Computed values

We ran PBE+D3(BJ) on zinc-blende InP (space group F-43m) (remark: without LO-TO splitting) and found that its top zone-centre optical mode is 299 cm-1. In the lab, it shows a highest zone-centre phonon of 304 cm⁻¹ (at room temperature, by Raman scattering, on a single crystal).
When GeSc4Te7 (space group P-3m1) is calculated with rev-vdW-DF2, the volumetric mass density is 5.429 g cm⁻³, the average nearest-neighbor distance is 2.887 angstrom, the length of lattice vector a is 4.129 angstrom, the lattice parameter c is 23.73 angstrom and the average distance from the Sc site to its 6 nearest neighbors is 2.942 angstrom.